DFT results

Hf2SnGeO8 (Pmmm) was studied in DD-r2SCANH, where its computed largest gap near EF equals 4.429 eV and its computed HOMO-LUMO energy gap ΔEHL equals 4.429 eV.

Within hybrid DFT (HSE06), a Cl-for-Se substitution (Cl_Se) (site 2 of 2) in Pb₈SSe₆Te (Cmmm, No. 65) (1 in 12) is found to have a computed largest gap near EF of 0.755 eV and a computed HOMO-LUMO energy gap ΔEHL of 0.000 eV.

Within HLE17, MgCdZnO₃ (C2/m, No. 12) is found to have a computed largest gap near EF of 1.832 eV and a computed HOMO-LUMO energy gap ΔEHL of 1.832 eV.

Ca2MnSnSe4 (P2/m) was studied in hybrid DFT (HSE06), where its computed largest gap near EF equals 1.817 eV, its computed HOMO-LUMO energy gap ΔEHL equals 1.817 eV and its largest on-site spin moment equals 4.702 μB.

Within hybrid DFT (HSE06), a neutral P-site vacancy (v_P) in MgMnVP₂O₈F₂ (P1̄, No. 2) (30-atom cell) (remark: doubtful) is found to have a computed largest gap near EF of 1.151 eV.

RbCaCl3 (R3c) was studied in MS0, where its computed largest gap near EF equals 6.273 eV and its computed HOMO-LUMO energy gap ΔEHL equals 6.273 eV.

An I-for-Se substitution (I_Se) (next to 2 Cd and 2 Zn) in Cd₂Zn₃Se₂Te₃ (Cm, No. 8) (1 in 6) was studied in HLE16, where its computed largest gap near EF equals 1.784 eV and its computed HOMO-LUMO energy gap ΔEHL equals 0.000 eV.

KClF₂ (R3̄m, No. 166) was studied in DFT (r2SCAN), where its computed largest gap near EF equals 3.717 eV and its computed HOMO-LUMO energy gap ΔEHL equals 3.717 eV.

CuNO3 (R-3c) was studied in hybrid DFT (HSE06), where its computed largest gap near EF equals 1.460 eV and its computed HOMO-LUMO energy gap ΔEHL equals 1.460 eV.

ordered In₀.₈₇₅Al₀.₁₂₅As (I4̄m2, No. 119) was studied in hybrid DFT (HSE06), where its computed largest gap near EF equals 0.643 eV and its computed HOMO-LUMO energy gap ΔEHL equals 0.643 eV.

Experiment gives AgAlTe2 (I-42d) a band gap of 2.27 eV (300 K, room-temperature measurement quoted from Tell et al.). Within WC, chalcopyrite silver aluminum ditelluride is found to have a computed largest gap near EF of 1.063 eV and a computed HOMO-LUMO energy gap ΔEHL of 1.063 eV.

LuGe₂TaO₈ (I4̄, No. 82) was studied in DD-r2SCANH, where its computed largest gap near EF equals 5.997 eV and its computed HOMO-LUMO energy gap ΔEHL equals 5.997 eV.

A neutral Sb antisite on the vanadium site (Sb_V) in V₄Co₅Sb₅ (I4̄, No. 82) (28-atom cell) was studied in SOGGA11, where its computed largest gap near EF equals 0.597 eV and its computed HOMO-LUMO energy gap ΔEHL equals 0.597 eV.

A Sn-for-Al substitution (Sn_Al) in InAlO₃ (R3c, No. 161) (1 in 8) was studied in hybrid DFT (HSE06), where its computed largest gap near EF equals 3.601 eV and its computed HOMO-LUMO energy gap ΔEHL equals 0.000 eV.

A P-for-Se substitution (P_Se) (site 1 of 2) in NbSe₂Br₂ (C2/m, No. 12) (1 in 20) was studied in HSE06+SOC, where its computed largest gap near EF equals 1.187 eV, its computed HOMO-LUMO energy gap ΔEHL equals 1.187 eV, its total spin magnetic moment of the cell equals 0.998 μB, its largest on-site spin moment equals 0.377 μB and its maximum magnitude of the site-projected orbital moment equals 0.000 μB.

Zn₂Si₃O₈ (C2/m, No. 12) was studied in hybrid DFT (HSE06), where its computed largest gap near EF equals 4.969 eV and its computed HOMO-LUMO energy gap ΔEHL equals 4.969 eV.

Within DFT (r2SCAN), a Sc-for-Ac substitution (Sc_Ac) in AcHO₂ (P2₁, No. 4) (1 in 8) is found to have a computed largest gap near EF of 4.027 eV and a computed HOMO-LUMO energy gap ΔEHL of 4.027 eV.

Within hybrid DFT (HSE06), AgHS (C2/m) is found to have a computed largest gap near EF of 1.680 eV and a computed HOMO-LUMO energy gap ΔEHL of 1.680 eV.

A Sr-for-Rb substitution (Sr_Rb) in Rb₂Ag₂HfS₄ (C222, No. 21) (1 in 8) was studied in hybrid DFT (HSE06) (remark: doubtful: this method may have relaxed the cell to another structure than the given one), where its computed largest gap near EF equals 2.447 eV.

Within hybrid DFT (HSE06), a Sb-for-Se substitution (Sb_Se) (next to 2 Hg and 2 Zn) in HgZn₂SSe₂ (Cm, No. 8) (1 in 12) (remark: doubtful: a missing or small moment may come from starting with too little spin, or none) is found to have a computed largest gap near EF of 0.720 eV, a total spin magnetic moment of the cell of 0.000 μB and a largest on-site spin moment of 0.000 μB.

Within DFT (PBEsol), Ga₂Al₉InP₆Sb₆ (Pm, No. 6) (far pair) is found to have a computed largest gap near EF of 0.457 eV and a computed HOMO-LUMO energy gap ΔEHL of 0.457 eV.

Within hybrid DFT (HSE06), Na₇PbLi₈S₈ (Cm, No. 8) (middle pair) is found to have a computed largest gap near EF of 1.708 eV, a computed HOMO-LUMO energy gap ΔEHL of 1.592 eV and a pair interaction energy (negative = attractive) of -0.803 eV.

A neutral N-site vacancy (V_N) (site 1 of 3) in Sr₂CaWN₄ (Pmn2₁, No. 31) (32-atom cell) was studied in DFT (PBEsol), where its computed largest gap near EF equals 1.345 eV and its computed HOMO-LUMO energy gap ΔEHL equals 0.262 eV.

As measured, MgSe (zincblende, F-43m) has a band gap of 4.0 eV. Within PBEsol+D3, wurtzite magnesium selenide is found to have a computed largest gap near EF of 2.694 eV and a computed HOMO-LUMO energy gap ΔEHL of 2.694 eV.

Within CAM-B3LYP, Zn substituting for Cd (site 2 of 2) in Cd2B2O5 (P-1) (1 in 8) is found to have a computed largest gap near EF of 7.666 eV and a computed HOMO-LUMO energy gap ΔEHL of 7.666 eV.

Within hybrid DFT (HSE06), Al5B20CN24 (P1) is found to have a computed largest gap near EF of 2.841 eV, a computed HOMO-LUMO energy gap ΔEHL of 1.491 eV and a largest on-site spin moment of 0.317 μB.

As measured, undoped LaBr3 (P63/m) has a band gap of 5.9 eV. An O-for-Br substitution (O_Br) in hexagonal lanthanum tribromide (P6₃/m, No. 176) (8.33% O) was studied in DD-RSH-CAM (remark: doubtful: the cells may differ in a second way, such as a distortion that only some of them made, so their differences needn't come from the stated change), where its computed largest gap near EF equals 3.674 eV and its computed HOMO-LUMO energy gap ΔEHL equals 3.674 eV.

K2TlFeO4 (I-4) was studied in DFT (r2SCAN) (remark: not the ground state), where its computed largest gap near EF equals 0.660 eV and its computed HOMO-LUMO energy gap ΔEHL equals 0.660 eV.

Within DFT (r2SCAN), KVS₂O₈ (R3̄, No. 148) is found to have a computed largest gap near EF of 1.727 eV and a computed HOMO-LUMO energy gap ΔEHL of 1.024 eV.

Within hybrid DFT (HSE06), a Si-for-As substitution (Si_As) in Ga₇AlP₆As₂ (Cmm2, No. 35) (1 in 4) is found to have a computed largest gap near EF of 1.319 eV, a computed HOMO-LUMO energy gap ΔEHL of 0.000 eV and a largest on-site spin moment of 0.219 μB.

Within hybrid DFT (HSE06), a neutral In-site vacancy (V_In) (next to 3 As and 1 P) in In₅Ga₃P₃As₅ (Pmm2, No. 25) (32-atom cell) is found to have a computed largest gap near EF of 0.661 eV and a computed HOMO-LUMO energy gap ΔEHL of 0.000 eV.

In the lab, Cs3CoCl5 (I4/mcm) shows an ordered moment of 3.2 μB (tetragonal, for Co, neutron diffraction). Cs₃CoCl₅ (I4/mcm, No. 140) was studied in hybrid DFT (HSE06), where its computed largest gap near EF equals 4.692 eV, its computed HOMO-LUMO energy gap ΔEHL equals 4.692 eV and its largest on-site spin moment equals 2.646 μB.